First-principles data

GGA-PBEsol predicts that a sulfur atom occupying a phosphorus lattice site (next to 3 Mo, 1 Ta and 2 W) in orthorhombic TaWMo₂P₄ in Amm2 (with 8.33% sulfur) has a N(E) within ~0.4 eV of E_F of 0.449 states/eV per atom.
GGA-PBE gives the (101̄0) face of dhcp K (16.3-Å-thick slab) a ⟨d_NN⟩ of 4.634 angstrom, a separation of the film's two opposite outermost atomic planes of 14.49 angstrom and a shortest interatomic distance d_min of 4.597 angstrom.
r²SCAN gives the (110) face of tetragonal WGeSi in I4mm (9.3-Å-thick slab) (remark: doubtful: it includes the strain energy of another functional's geometry) a surface energy γ of 2.1 J/m2.
WC gives the (112̄0) face of rhombohedral InAlO₃ in R3m (6.5-Å-thick slab) an EA of 4.9 eV.
GGA-PBE predicts that GeSi2N4 in Pm has a directionally averaged hole effective mass (harmonic mean) of 1.237 mₑ.
r²SCAN gives the (100) surface of FeB-type HfSi in Pnma (6.8 Å film) a surface energy γ of 2.6 J/m2.
GGA-PBE gives Ni3In2S2 in R-3m a lattice parameter along the a axis of 5.437 angstrom and a unit-cell edge length c of 13.64 angstrom. In experiments on Ni3In2S2 (R-3m), a = 5.375, c = 13.564 Å (shandite, rhombohedral, 300 K, hexagonal setting, powder XRD).
HSE06@PBE gives the (001) surface of YNbO4 in P2/c (5.3 Å film) an IP of 8.5 eV.
GGA-PBEsol gives the (110) face of tetragonal Fe₃Co₂Ni in P4/mmm (8.0-Å-thick slab) a net magnetic moment μ of 2.1 μ_B/atom.
r2SCAN+rVV10 predicts that a molybdenum atom occupying a tantalum lattice site in rhombohedral Li₂TaNbO₆ in R3 (on 1 of 4 sublattice sites) (remark: doubtful) has a net spin magnetic moment per cell of 1 μ_B.
LDA predicts that monoclinic Hf₂CN in C2/m has a mean atomic volume of 12 Å^3/atom.
HSE03 gives rhombohedral BaTiO₃ in R3m a theoretical largest spacing between adjacent energy levels near the Fermi level of 3.765 eV and a theoretical HOMO-LUMO gap of 3.765 eV. Measurements on BaTiO3 (P4mm) find a band gap of 3.15 eV.
HSE06@PBE gives the (110) face of monoclinic HfMoN₂O₂ in C2/m (11.2-Å-thick slab) (remark: doubtful: the cells may differ in a second way, such as a distortion that only some of them made, so their differences needn't come from the stated change) a theoretical smallest valence-to-conduction band gap at the same k-point of 2.849 eV.
GGA-PBE gives the (110) face of cubic CoTi in Pm3̄m (8.3-Å-thick slab) (remark: doubtful: it includes the strain energy of another functional's geometry) a surface energy γ of 1.7 J/m2.
LDA gives monoclinic HfZr₃Se₇S in C2 a mean atomic volume of 24 Å^3/atom.
PBE+D3(BJ) gives a two-dimensional crystal of orthorhombic Sb₂Te₃ in Pnma (2 monolayers) a cleavage energy of 0.6 J/m2.